Computed values

crystal & symmetry & case & method & remark & result & lab value \\
\hline
cubic Hf$_{3}$MoN$_{4}$ & Pm$\bar{3}$m & no spin & DFT-r2SCAN & - & rigidity modulus 143 GPa; elastic modulus 369 GPa & - \\
rhombohedral TbThC & R3m & - & optB86b-vdW & 4f moments left out; the magnetic order is undecided & net magnetic moment μ 0.15 μB per atom & - \\
ilmenite-type manganese metagermanate & R$\bar{3}$ & start: HSE06 & G₀W₀@HSE06 & - & bandgap from single-shot GW on top of HSE06 4.72 eV; spin-conserving E$_{g}$^dir (G0W0/HSE06) 4.80 eV; spin splitting of the conduction band edge (HSE06+G0W0) 0.00 eV; energy separation between spin-up and spin-down valence band maxima from one-shot GW on HSE06 0.00 eV & - \\
tetragonal Ba$_{2}$CuIrO$_{6}$ & I4/m & - & DFT-r2SCAN & - & formation energy from the elements -1.79 eV/atom & - \\
hexagonal MgMn$_{6}$P$_{4}$ & P$\bar{6}$m2 & - & DFT-r2SCAN & - & formation energy from the elements -0.57 eV/atom & - \\
tetragonal TiSn$_{2}$O$_{6}$ & P4$_{2}$/mnm & - & DFT-r2SCAN & - & crystal density 6.09 g/cm3; formation energy ΔE$_{cp}$ relative to the most competing phases 33 meV/atom; cohesive energy (E$_{coh}$) 5.43 eV/atom & - \\
rhombohedral Cu$_{3}$MgFe$_{2}$O$_{8}$ & R$\bar{3}$m & - & DFT-r2SCAN & - & average volume per atom 10.1 Å3/atom & - \\
(010)-oriented orthorhombic Sr$_{2}$NiRh$_{2}$ surface & Cmce & - & DFT-PBEsol & - & work function φ 2.32 eV & - \\
rhombohedral Ca$_{3}$Ni$_{7}$B$_{2}$ & R$\bar{3}$m & - & DFT-r2SCAN & - & average volume per atom 13.2 Å3/atom & volume 13.71 Å³/atom (diffraction) \\
Cd1 O6 Pd1 Se1 & P$\bar{3}$1c, trigonal & - & r²SCAN+rVV10 & - & crystal density 6.35 g/cm3; formation energy ΔE$_{cp}$ relative to the most competing phases 21 meV/atom; cohesive energy (E$_{coh}$) 3.68 eV/atom & - \\
tetragonal VMo$_{2}$O$_{6}$ & P4$_{2}$/mnm & - & DFT-HSE06 & - & net magnetic moment μ 0.00 μB per atom & - \\
(110)-oriented orthorhombic Ce$_{3}$OsSi surface & Fmmm & - & DFT-r2SCAN & - & surface energy σ 1.00 J/m2 & - \\
Si (silicon) & - & - & diffusion Monte Carlo on cohesion (with LDA's fixed nodes) & - & atomisation energy per atom calculated with diffusion QMC 4.644 eV/atom & cohesive energy 4.64 eV per atom (diamond) \\
tetragonal InSiS$_{3}$ & I4/m & - & r²SCAN+rVV10 & - & net magnetic moment μ 0.00 μB per atom & - \\
orthorhombic Sr$_{5}$(BO$_{3}$)$_{3}$Br & C222$_{1}$ & - & DFT-r2SCAN & - & crystal density 4.28 g/cm3; formation energy ΔE$_{cp}$ relative to the most competing phases 10 meV/atom; cohesive energy (E$_{coh}$) 6.06 eV/atom & - \\
(001)-oriented tetragonal Fe$_{5}$Ge surface & P4/mmm & - & DFT-r2SCAN & - & work function φ 5.00 eV & - \\
monoclinic AuPO$_{4}$ (gold(III) phosphate) & C2/c & - & AFQMC on cohesion (with the RPA's size correction) & - & AFQMC atomization energy per atom 4.364 eV/atom; correlation fraction of the cohesive energy (E$_{coh}$^corr/E$_{coh}$) 50 % & - \\
cubic LiSiB & F$\bar{4}$3m & - & DFT-r2SCAN & - & average volume per atom 10.4 Å3/atom & - \\
(01$\bar{1}$5)-oriented rhombohedral Fe$_{3}$CoGa surface & R$\bar{3}$m & - & DFT-r2SCAN & - & surface energy σ 2.27 J/m2 & - \\
(102)-oriented tetragonal CuZnTe$_{2}$ surface & I$\bar{4}$2d & - & r²SCAN+rVV10 & - & work function φ 5.47 eV & - \\
(30$\bar{2}$)-oriented monoclinic Pr$_{2}$Sm$_{3}$Sn$_{4}$ surface & P2$_{1}$/c & - & DFT-r2SCAN & - & surface energy σ 1.00 J/m2 & - \\
(110)-oriented orthorhombic HoMoB$_{4}$ surface & Pbam & - & DFT-r2SCAN & - & surface energy σ 2.84 J/m2 & - \\
monoclinic NaTlS$_{3}$ & Cm & - & DFT-HSE06 & - & calculated min. direct gap 2.13 eV & - \\
(1$\bar{1}$1)-oriented triclinic MgMn$_{8}$Si$_{10}$O$_{30}$ surface & P1 & - & DFT-r2SCAN & - & surface energy σ 0.86 J/m2 & - \\
Cd2Sn2As3N & C2 & - & DFT-r2SCAN & - & rigidity modulus 27.9 GPa; elastic modulus 73 GPa & - \\
Heusler Fe$_{2}$MnAl & Fm$\bar{3}$m & no spin & DFT-r2SCAN & - & formation energy from the elements 0.32 eV/atom & - \\
hexagonal CaB$_{2}$C$_{6}$ & P6/mmm & - & DFT-HSE06 & - & crystal density 2.15 g/cm3; formation energy ΔE$_{cp}$ relative to the most competing phases 42 meV/atom & - \\
Sn5S6 & C2/m & - & r²SCAN+rVV10 & - & B$_{0}$ 42 GPa & - \\
(310)-oriented cubic spinel zinc indate surface & - & - & DFT-r2SCAN & may be polar & surface energy σ 1.34 J/m2 & - \\
beta-silicon nitride & - & - & diffusion Monte Carlo on cohesion (with LDA's fixed nodes, against r²SCAN) & - & cohesive energy correction ΔE$_{coh}$ from diffusion quantum Monte Carlo 0.10 eV/atom & - \\
rhombohedral Ba$_{3}$Ni$_{7}$C$_{2}$ & R$\bar{3}$m & - & DFT-r2SCAN & - & formation energy from the elements 0.13 eV/atom & - \\
PuGa3 & P63/mmc & - & DFT-r2SCAN & - & net magnetic moment μ 0.00 μB per atom & - \\